Ba (Fm-3m) by revTPSS => V/N 62.3 Å3/atom; vs experiment: Ba (Im-3m): volume 62.50 Å³/atom (5 K, diffraction)
trigonal SnPBr (P3m1) by rVV10 => formation enthalpy -0.29 eV atom⁻¹
zincblende MgSe by DFT-PBEsol => polycrystalline shear modulus in the Voigt-Reuss-Hill approximation 14.95 GPa, Young's modulus (Voigt–Reuss–Hill average) 40.62 GPa, C11 58.85 GPa, C12 42.29 GPa, C44 22.20 GPa
Ge3C (P3m1) by DFT (LDA) => a 3.576 Å, cell length c 11.98 Å, crystal density 5.755 g/cc, ⟨dNN⟩ 2.122 Å, d_min(C–first shell) 1.970 Å, longest C bond length in the first coordination shell 2.144 Å
hexagonal CaPb2 (P6_3/mmc) by MACE-MPA-0 (machine-learned potential) (remark: doubtful) => V/N 32.0 Å3/atom
trigonal CoAg2Al5 (P-3m1), uniaxial strain ε = -0.8% along [0001] by MS2 => magnetization M 0.13 μB per atom
SnGe (I-4m2) by PW91 => calculated band gap Eg 0.00 eV
GeSi3O8 (C2/m), +1% biaxial strain in the (100) plane, other dimensions held by DFT-PBE => ⟨dNN⟩ 1.800 Å, d_min(O–first shell) 1.783 Å, longest O bond length in the first coordination shell 1.940 Å
ε-Cu3Sn (Pmmn), -0.75% biaxial strain in the (001) plane by RPBE => electronic density of states near the Fermi level (within about 0.2 eV) 0.255 states/eV per atom
γ-Fe by DFT-PBE (remark: not the ground state) => magnetization M 1.01 μB per atom; vs experiment: Fe (fcc, Fm-3m): saturation moment per atom 2.5 μB (film, metastable fcc, epitaxial, high-spin, lattice constant 3.65 A)
hexagonal As2Si3O9 (P6_3/m) by PBE+D3 => V/N 13.6 Å3/atom
monoclinic Li2AuAl3O6 (C2/m) by SevenNet-l3i5 (machine-learned potential) => V/N 10.5 Å3/atom
InGaSe2 (P-6m2), -1.6% biaxial strain in the (0001) plane by r²SCAN+D3(BJ) => hole effective mass (harmonic mean over directions) 0.349 m₀, strain-induced change in total energy 4.823 meV atom⁻¹, half-trace of the in-plane stress tensor (compression negative) -1.765 GPa
rhombohedral K3Cu3As2 (R-3m), (0001)-plane biaxial strain: +3% by HSEsol => calculated direct band gap 2.023 eV
hexagonal NaLiS2 (P6_3/mmc) by SevenNet-l3i5+D3(BJ) (machine-learned potential) (remark: without LO-TO splitting) => top zone-centre optical mode 483 cm-1
orthorhombic MgZnSiO4 (I2_12_12_1), under +1.5% shear between [010] and [100] by DFT-PBEsol (remark: doubtful) => hole effective mass (harmonic mean over directions) 2.977 m₀
PbHfNP, isolated sheet, in-plane εxx = εyy = -1.5% by DFT-PBE => ⟨dNN⟩ 2.429 Å, z_max − z_min of the atomic positions 4.471 Å, d_min(P–first shell) 2.772 Å, longest P bond length in the first coordination shell 2.841 Å
cubic BaTiO3 (Pm-3m), (001)-plane biaxial strain: +1.5% by DFT-PBEsol => crystal density 6.012 g/cc, ⟨dNN⟩ 2.161 Å, d_min(Ti–first shell) 1.971 Å, longest Ti bond length in the first coordination shell 2.021 Å, perpendicular strain ε⊥ along the (001) normal -0.990 %; vs experiment: unstrained BaTiO3 (cubic, Pm-3m): density 6.02 g/cm³
ZrTiSe4, sheet, +0.5% biaxial strain in its plane by DFT-PBEsol (remark: doubtful) => electronic density of states near the Fermi level (within about 0.2 eV) 0.162 states/eV per atom
orthorhombic SbOH (Fddd), pressure: 9 GPa by DFT-PBE => electronic density of states near the Fermi level (within about 0.4 eV) 0.253 states/eV per atom
8H-SiC (P6_3mc), uniaxial strain ε = +0.5% along [1-100] by PET-OMAD-S (machine-learned potential) => V/N 10.4 Å3/atom; vs experiment: unstrained SiC (8-layer polytype, P63mc): volume 10.34 Å³/atom (diffraction)
hexagonal LiCl (P6_3/mmc) by DFT-PBE => static relative permittivity 13.3; vs experiment: LiCl (Fm-3m): static permittivity 11.95
Cs3Rb (Fm-3m) by DFT-r2SCAN => electronic density of states near the Fermi level (within about 0.2 eV) 0.991 states/eV per atom, mean Fermi speed 4.707 10⁵ m/s
hexagonal Zn3TlPAs2 (P-6m2), (0001)-plane biaxial strain: -0.5% by DFT-PBEsol => electronic density of states near the Fermi level (within about 0.2 eV) 0.402 states/eV per atom, strain-induced change in total energy 0.551 meV atom⁻¹
cubic perovskite SrZrO3, pressure: 5 GPa by DFT-PBE (remark: doubtful) => softest optical mode frequency at q = 0 (negative if unstable) -67.67 cm-1
rhombohedral In2Ga3PAs4 (R3m) by PET-MAD-S 1.6+D3(BJ) (machine-learned potential) => K0 63 GPa
Ag (Fm-3m), at 6 GPa by WC => V/N 16.1 Å3/atom; vs experiment: Ag (Fm-3m) at ambient pressure: volume 17.05 Å³/atom (293 K, diffraction)
CoBr2 (P-3m1), spins ferromagnetic by rev-vdW-DF2 => formation enthalpy -0.50 eV atom⁻¹; vs experiment: CoBr2 (P-3m1): formation enthalpy -55 kcal/mol (298 K)
orthorhombic CdSnO2 (Cmc2_1), in the unit cell of PbSnO2 by r²SCAN+rVV10 => calculated band gap Eg 0.26 eV
orthorhombic Pb2HfTiO6 (Pmm2), (100)-plane biaxial strain: -1.2% by DFT-PBE => hole effective mass (harmonic mean over directions) 0.532 m₀
monoclinic WMoO6 (P2_1/m), (001)-plane biaxial strain: +1.5% by HSE06@PBE => calculated band gap Eg 2.94 eV
hexagonal SrMnO3 (P6_3/mmc), AFM, alternating (0001) planes by DFT-r2SCAN => calculated band gap Eg 2.63 eV; vs experiment: SrMnO3 (4H hexagonal perovskite, P63/mmc): band gap 2.5 eV (film, UV-Vis transmission)